| Crystal | Space group | System | Functional | Remark | Result | lab value |
|---|---|---|---|---|---|---|
| zircon-type bismuth vanadate | - | - | HSE06 | - | calculated band gap 3.9 eV | - |
| AlSc3Si2 | No. 71 | - | r²SCAN | - | G 68 GPa; Young's modulus of elasticity 166 GPa | - |
| WSc6O12 | No. 148 | (0001)-oriented surface | r²SCAN | - | CBM depth below vacuum (semi-local functional) 3.33 eV; ionisation potential from a semi-local functional 7.06 eV | - |
| LaTa2Ir2 | I4/mmm | (105) surface | r²SCAN | - | work function Φ 3.4 eV | - |
| Ta16MgSr7O48 | No. 8 | - | r²SCANh | - | total magnetic moment per atom 0.0 μ_B/atom | - |
| Ta2NbB2 | P4/mbm | - | r²SCAN | - | ρ_calc 12.59 g cm⁻³; formation energy with respect to competing phases 7 meV per atom; E_coh 7.63 eV/atom; density of states at the Fermi level 0.24 per eV per atom | - |
| CuIn3Sb2Te2 | P-4m2 | (001) surface | RPBE | - | RPBE-calculated hydrogen adsorption energy ΔE_H* 1.33 eV | - |
| GaPd2 | No. 62 | - | r²SCAN | - | ρ_calc 10.71 g cm⁻³; formation energy with respect to competing phases -35 meV per atom; E_coh 4.32 eV/atom; density of states at the Fermi level 0.40 per eV per atom | - |
| LaMgRu | Cmce | - | r²SCAN | - | average volume per atom 24 Å3/atom | - |
| Li2GeOS2 | Cmc21 | - | a learned potential, on slabs that it relaxed and DFT didn't | - | area-weighted surface energy of the Wulff shape (MLIP-relaxed slabs, no DFT relaxation) 0.37 J/m²; Wulff area fraction of the main facet family from slabs relaxed with a machine-learning potential but not with DFT 45 %; flatness of the equilibrium crystal shape from slabs relaxed with a machine-learning potential rather than DFT 1.953; Wulff shape elongation (MLIP-relaxed slabs, no DFT relaxation) 1.58; sphericity Ψ of the Wulff construction from slabs optimized with a machine-learned interatomic potential and not with DFT 0.80 | - |
| Cu15Mg8Ge8TaTe32 | I-4 | - | r²SCAN+rVV10 | - | bulk elastic modulus 51 GPa | - |
| Au2SnTeS2 | Imm2 | - | HSE06 | - | calculated band gap 0.9 eV | - |
| lithium hexafluorotantalate (LiTaF6) | No. 148 | - | DD-r²SCANH with spin-orbit coupling | - | calculated band gap 12.0 eV | - |
| Zn2PdTi3 | No. 99 | (001)-oriented surface | r²SCAN | - | adsorption energy E_ads of H at the r2SCAN level -0.72 eV | - |
| AgAsO3 | C2/c | - | r²SCAN | - | calculated band gap 1.1 eV | - |
| MoScO2 | No. 13 | - | r²SCAN+rVV10 | - | ρ_calc 5.45 g cm⁻³; formation energy with respect to competing phases 437 meV per atom; E_coh 6.39 eV/atom; density of states at the Fermi level 0.28 per eV per atom | - |
| Sc3SiTe2 | No. 164 | (01-12)-oriented surface | r²SCAN | on (01−12), N next to Sc, H to Sc and Si | dissociation barrier of adsorbed NH3 (r2SCAN) 1.07 eV; transition-state energy ETS for dissociative adsorption of NH3 (r²SCAN) -0.037 eV; r2SCAN energy of NH3 fragments coadsorbed on neighboring sites -0.57 eV | - |
| Rh2LaGe2 | No. 139 | (001)-oriented surface | RPA, on RPBE's structures | - | CO adsorption energy (RPA) -0.43 eV | - |
| InPtSr | No. 62 | - | r²SCAN+rVV10 | - | ρ_calc 9.13 g cm⁻³; formation energy with respect to competing phases -17 meV per atom; E_coh 4.44 eV/atom; density of states at the Fermi level 0.47 per eV per atom | - |
| InCrB2O6 | No. 148 | - | r²SCAN+U+rVV10 | - | average volume per atom 9 Å3/atom | - |
| Li5GeP3 | No. 15 | - | r²SCAN | - | ΔHf -0.6 eV/atom | - |
| ilmenite-type SnTiO3 | No. 148 | - | HSE06 | - | calculated min. direct gap 2.35 eV; calculated band gap including spin-orbit coupling 1.88 eV | band gap = 1.82 eV (powder, diffuse reflectance) |
| Ir8As23N | No. 6 | no spin | r²SCAN | - | average volume per atom 19 Å3/atom | - |
| Y2Ba2O5 | No. 12 | - | r²SCAN (on a learned potential's structures, which DFT didn't relax again where its forces were small, with any size correction from that potential's own relaxations) | - | migration energy Em of Cu_i along the easiest route 1.673 eV | - |